ordered In0.5Ga0.5P (Pmn2_1)
functional: HISS
calculated minimum vertical band gap: 2.055 eV
measured: In0.5Ga0.5P (alloy, F-43m): band gap 1.98 eV

RbPCl6 (C2/m)
functional: DFT-r2SCAN
formation energy per atom: -1.09 eV/atom

Pt2NiGa (P4/mmm), shear strain of +4.5% between the [001] and [100] directions
functional: SCAN+rVV10
calculated energy band gap: 0.00 eV

InO (indium monoxide) (I4/mmm), external pressure of 2 GPa
functional: GLLB-SC
calculated energy band gap: 1.75 eV

Y2IrAgC (P4/mmm)
functional: PET-OMat-S (machine-learned potential)
bulk modulus B0: 113 GPa

SiO2 (silica) (Ibam), external pressure of 6 GPa
functional: HSE06+D3(BJ)
calculated minimum vertical band gap: 7.576 eV
measured: SiO2 (P42/mnm) at ambient pressure: optical gap 8.75 eV (single crystal, 290 K, optical absorption threshold)

Ga3In2As4Sb (Imm2)
functional: M06-SX
calculated energy band gap: 0.51 eV

CaZnRuSi2 (I-4m2)
functional: DFT-HSE06
calculated energy band gap: 0.00 eV

SrAu2Al3 (P6/mmm)
functional: MS-B86bl
formation energy per atom: -0.60 eV/atom

ordered InI0.5Br0.25Cl0.25 (Cm)
functional: DFT-PBEsol
vt (polycrystal): 1.188 km/s
Debye characteristic temperature from elastic data: 118.0 K

CuSiAsS (R3m)
functional: SevenNet-0 (machine-learned potential)
remark: without LO-TO splitting
highest-frequency Γ mode without LO–TO splitting: 480 cm^-1

SrSnAs (Cmcm)
functional: DFT-HSE06
remark: doubtful
D(E) averaged from about 0.2 eV below to about 0.2 eV above EF: 0.365 states/eV per atom

Ag2CuAl3 (Cmmm)
functional: rev-vdW-DF2
average volume per atom: 16.0 Å3/atom

BiMoN3 (Cmcm), biaxially strained by -3% in the (001) plane
functional: PBEsol+DMFT
largest screened d-shell local moment in the paramagnetic phase: 0.063 Bohr magnetons
highest instantaneous on-site magnetic moment of the d electrons: 1.659 Bohr magnetons

K2HfBr6 (C2/m)
functional: PET-MAD-S 1.6 (machine-learned potential)
average volume per atom: 33.2 Å3/atom

SrLa2AlO (P4/mmm)
functional: DFT-HSE06
average volume per atom: 26.0 Å3/atom

VRh (Cmcm)
functional: DFT-PBEsol
formation energy per atom: -0.39 eV/atom

ordered Cs0.5K0.5AsO2 (C2), constrained to the CsKSb2O4 lattice
functional: DFT (LDA)
remark: doubtful: it relaxed to a cell whose proportions differ from the given one's by over 8%
calculated energy band gap: 2.30 eV

MgWO4 (magnesium tungstate) (I4_1/a)
functional: MS1
formation energy per atom: -2.35 eV/atom
measured: MgWO4 (P2/c): formation enthalpy -345.2 kcal/mol (298 K)

Ta3W2Ti (P4/mmm)
functional: DFT-r2SCAN
ρ(300 K): 29.4 μΩ·cm

Sc3GeSe2 (Immm)
functional: MACE-MPA-0 (machine-learned potential)
bulk modulus B0: 67 GPa

Ta (Im-3m), -1% uniaxial strain along [001]
functional: BEEF-vdW
D(E) averaged from about 0.2 eV below to about 0.2 eV above EF: 1.384 states/eV per atom
mean Fermi speed: 5.727 10⁵ m/s
directionally averaged bare plasma frequency: 8.603 eV
ab-plane unscreened plasma frequency: 8.545 eV
unscreened plasma frequency along c: 8.718 eV
directionally averaged resistivity–mean free path product: 4.346 10⁻¹⁶ Ω m²
measured: unstrained Ta (Im-3m): plasma energy 6.2 eV, plasma energy 7.2 eV (295 K, Drude fit)

NiCoS2 (P-4m2)
functional: rVV10
magnetic moment: 0.00 Bohr magnetons per atom

W2Nb (Cmcm), biaxially strained by -1.2% in the (100) plane
functional: PET-OMAD-S (machine-learned potential)
average volume per atom: 16.1 Å3/atom